Computed values

formula & symmetry & system & functional & volume [Å³ per atom] & measured \\
\hline
Co₃Ir₃MoTi & P-4m2 & - & GGA-PBEsol & 12.8 & - \\
Cr₂₁Tm₅B₄ & P6/mmm & - & GGA-PBE & 13.5 & - \\
zinc-blende GeC & F-43m & - & PBEsol+D3(BJ) & 11.8 & - \\
Al₄Ga₃NAs₆ & R3m & - & GGA-PBEsol & 21.0 & - \\
CoAu2InBi & P3m1 & - & GGA-PBE & 22.4 & - \\
AlGaInP₃ & Cm & biaxial ε∥ = +1.6%, (100) plane & MACE-MPA-0 (machine-learned potential) & 23.1 & - \\
MnGeO₃ ilmenite & - & - & SevenNet-l3i5 (machine-learned potential) & 10.9 & MnGeO3 (Pbca): volume = 12.07 Å³/atom (diffraction) \\
SnAgNi₂ & F-43m & - & GGA-PBE & 15.1 & - \\